Simulation summary

According to DFT-PBEsol, CoPt₃ (C2/m) (under biaxial strain of +2.4% in the (001) plane) has a computed energy gap of 0.0 eV.
At the r2SCAN+rVV10 level, CuSiSO2 (Pmc21) shows a computed energy gap of 0.0 eV.
At the r2SCAN+SOC level, Mg₂Sc₂Cd₃Zn (P4̄m2) shows a computed energy gap of 0.0 eV.
According to BLYP, K₃In₂Br₅ (I4/mmm) (+1.12% [110]/[001] shear strain) has a computed energy gap of 2.2 eV.
According to DFT (LDA), CsIBr₆ (R3̄m) (lattice parameters set to CsICl₆ values) has a computed energy gap of 0.7 eV.
According to TM, Al₂SnSe (I4̄2d) has a computed energy gap of 1.1 eV.
At the HISS level, Na2In2OSe3 (C2) (on the lattice of Na2Ga2OSe3) shows a computed energy gap of 2.9 eV.
At the GW (G0W0@r2SCAN) level, Cs3Bi2Br9 (P-3m1) (-1.5% biaxial strain in the (0001) plane) (remark: doubtful: the step to a band edge, which was taken from another method's bands, may not hold here) shows a computed energy gap of 4.2 eV. As measured, unstrained Cs3Bi2Br9 (layered vacancy-ordered triple perovskite, P-3m1) has an optical gap of 2.58 eV (powder, 300 K, diffuse reflectance).